NbWS₃Te (No. 156), biaxially strained by -1.6% in the (0001) plane by PBE+D3(BJ) → computed band gap 0.00 eV
Pd2SiGe (P21), -1% uniaxial strain along [010] by vdW-DF-cx → density of states within about 0.2 eV of the Fermi level 0.308 states/eV per atom
ordered SnSe₀.₂₅Te₀.₇₅ (No. 123), biaxially strained by -4.5% in the (001) plane by PET-OMat-S (machine-learned potential) → volume 29.1 Å³ per atom
V₂Se₈I (No. 97), uniaxial strain ∥ [110]: +1.5% by PET-MAD-S 1.6 (machine-learned potential) → energy relative to the unstrained cell 0.419 meV/atom, uniaxial stress, positive in tension 0.344 GPa
rutile-type RuO₂, uniaxial strain ∥ [001]: +1% by DFT-r2SCAN (remark: without LO-TO splitting) → top optical phonon 714 cm⁻¹ [experiment: unstrained RuO2 (rutile, P42/mnm): highest zone-centre phonon 715 cm⁻¹ (B2g, highest of Raman-active modes only, Raman scattering)]
ordered Mg₀.₅Zn₀.₅Cl₂ (No. 115), under uniaxial strain of +2% in the [110] direction, other dimensions fixed by r²SCAN+D3(BJ) → mean distance to the nearest neighbour 2.313 Å, shortest distance from Zn to its first shell of neighbours 2.291 Å, longest distance from Zn to its first shell of neighbours 2.291 Å
Al₃As₂Sb (No. 44) by DFT-PBEsol → longest distance from Sb to its first shell of neighbours 2.657 Å
La₂Rh₂In (No. 127) by PET-OMAD-S (machine-learned potential) → volume 22.7 Å³ per atom
MgS₂ (No. 166), [0001]–[11̄00] shear strain: +3% by DFT-PBEsol → mean distance to the nearest neighbour 2.249 Å, shortest distance from Mg to its first shell of neighbours 2.570 Å, longest distance from Mg to its first shell of neighbours 2.597 Å
VBiAl2O6 (R3) by PET-OMat-S (machine-learned potential) (remark: without LO-TO splitting) → top optical phonon 681 cm⁻¹
WZ InP by DFT-PBE → density 4.589 g/cm³, mean distance to the nearest neighbour 2.576 Å, lattice constant a 4.203 Å, lattice constant c 6.896 Å, mean distance from the In site to its 4 nearest neighbours 2.578 Å [experiment: InP (P63mc): a = 4.142, c = 6.801 Å (nanostructure, X-ray diffraction); InP (zincblende, F-43m): density 4.783 g/cm³]
Na₆Cl₅I (No. 65) by DFT (LDA) (remark: doubtful: it includes the strain energy of another functional's geometry) → energy of formation -1.86 eV per atom
WReO₆ (No. 123), -3.6% biaxial strain in (001), no Poisson relaxation by DFT-PBE → density of states within about 0.2 eV of the Fermi level 0.160 states/eV per atom, energy relative to the unstrained cell 83.77 meV/atom, mean in-plane stress, positive in tension -29.71 GPa
ZrSnS₂Se₂ (No. 5), uniaxial strain ∥ [010]: +3% by PET-OMat-S (machine-learned potential) → volume 33.1 Å³ per atom
zinc-blende GaSb (F-43m) by SevenNet-l3i5 (machine-learned potential) → bulk modulus 25 GPa [experiment: bulk modulus 57 GPa (zincblende)]
pyrite-type PdSb₂, uniaxial strain ∥ [110]: -1% by CHGNet 0.3.0 (machine-learned potential) → energy relative to the unstrained cell 0.140 meV/atom, uniaxial stress, positive in tension -0.163 GPa
MoSeTe (No. 160), biaxially strained by +2.4% in the (0001) plane by PBE+D3(BJ) (remark: without LO-TO splitting) → top optical phonon 311 cm⁻¹
Li2VNbO6 (R3) by DFT (LDA) → hole mass (harmonic mean over directions) 1.888 m_e
Li₂CoNiO₄ (No. 12) by DFT-PBEsol → volume 8.1 Å³ per atom
In₂Al₂N₃Sb (No. 156), biaxially strained by -3% in the (0001) plane by r²SCAN+D3(BJ) → density of states within about 0.2 eV of the Fermi level 0.110 states/eV per atom, energy relative to the unstrained cell 29.13 meV/atom, mean in-plane stress, positive in tension -9.923 GPa
TiPtSi (No. 216), biaxially strained by -1.6% in the (001) plane by GW (G₀W₀@PBEsol) → computed smallest direct gap 2.274 eV
AgNO3 (R-3c) by MACE-MPA-0 (machine-learned potential) (remark: doubtful: it relaxed to a cell whose proportions differ from the given one's by over 8%) → volume 14.4 Å³ per atom [experiment: AgNO3 (Pbca): volume 12.97 Å³/atom (diffraction)]
In₃MnF₆ (No. 128) by PBE+U → net moment 0.40 μB per atom
CsKNO₈I (No. 119) by LAK (remark: doubtful: the average over energy may be far from the value at the Fermi level itself, and can even change the other way) → density of states within about 0.4 eV of the Fermi level 0.638 states/eV per atom